Simulation summary

Task: estimate the DFT-r2SCAN result for K3Fe4Au3O6 (space group C2).
Answer: volume 17.2 Å³/atom

Q: What does r²SCANh give for Li3ZnAlS4 (space group P21)?
A: The volume is 18.5 Å³/atom.

Q: What does r²SCAN+U give for Mn3Pd2F10 (space group P-421m)?
A: The volume is 13.5 Å³/atom.

Task: estimate the r²SCAN+rVV10 result for RbTlSe (space group P3m1).
Answer: volume 36.1 Å³/atom

Task: estimate the DFT-r2SCAN result for Ca2ZrF8 (space group I-42m).
Answer: volume 13.8 Å³/atom

Task: estimate the r²SCAN+D4 result for WSeBr (space group F-43m).
Answer: volume 22.0 Å³/atom

Task: estimate the r²SCAN+rVV10 result for Al3RhO6 (space group R-3).
Answer: volume 9.0 Å³/atom

Experiment gives Ba(BF4)2 (C2/m) a volume of 12.61 Å³/atom (200 K, diffraction).
Task: estimate the DFT-r2SCAN result for Ba(BF4)2 (barium tetrafluoroborate) (space group C2/m).
Answer: volume 12.6 Å³/atom

Q: What does DFT-r2SCAN give for Na3AgSe2 (space group R-3c)?
A: The volume is 25.9 Å³/atom.

Task: estimate the r²SCAN+rVV10 result for Pb2PdF6 (space group Cmce).
Answer: volume 16.0 Å³/atom

Measurements on DyCrO4 (I41/amd) find a volume of 13.34 Å³/atom (diffraction).
Q: What does r²SCAN+U give for DyCrO4 (dysprosium chromate) (space group I41/amd)?
A: The volume is 13.1 Å³/atom.

Task: estimate the DFT-r2SCAN result for Ti2Ni2GeSi (space group P21/m).
Answer: volume 13.3 Å³/atom

Task: estimate the DFT-PBE result for Sc3CoC4H (space group Immm).
Answer: volume 10.0 Å³/atom

Task: estimate the DFT-PBE result for RbYbH3 (space group Pm-3m).
Answer: volume 18.4 Å³/atom

Measurements on AgF2 (Pbca) find a volume of 13.80 Å³/atom (diffraction).
Q: What does DFT-r2SCAN give for AgF2 (silver difluoride) (space group I-4m2)?
A: The volume is 16.7 Å³/atom.

Q: What does r²SCAN+rVV10 give for La5Bi3 (space group P63/mcm)?
A: The volume is 34.0 Å³/atom.

When GaAsO4 (P3121) is measured, the volume is 13.61 Å³/atom (173 K, diffraction).
Task: estimate the r²SCAN+U result for GaAsO4 (gallium orthoarsenate) (space group Cmcm) (no spin).
Answer: volume 11.1 Å³/atom

Q: What does DFT-PBE give for Y3AuI3 (space group P21/m)?
A: The volume is 34.1 Å³/atom.

In experiments on KIO3 (P1), the volume is 17.76 Å³/atom (diffraction).
Task: estimate the DFT-r2SCAN result for KIO3 (potassium iodate) (space group R3c).
Answer: volume 17.8 Å³/atom

Task: estimate the DFT-r2SCAN result for Sr2InRuO6 (space group P42/n).
Answer: volume 13.0 Å³/atom

Task: estimate the r²SCAN+U+rVV10 result for cubic perovskite thallium manganese chloride.
Answer: volume 24.8 Å³/atom

Q: What does HSEsol give for Na2Be2AsP (space group Pmma)?
A: The volume is 16.2 Å³/atom.

Q: What does DFT-r2SCAN give for ZrReNi2B2 (space group Cmmm)?
A: The volume is 11.4 Å³/atom.

Task: estimate the r²SCAN+U result for In2Cr2O7 (space group I-4).
Answer: volume 10.8 Å³/atom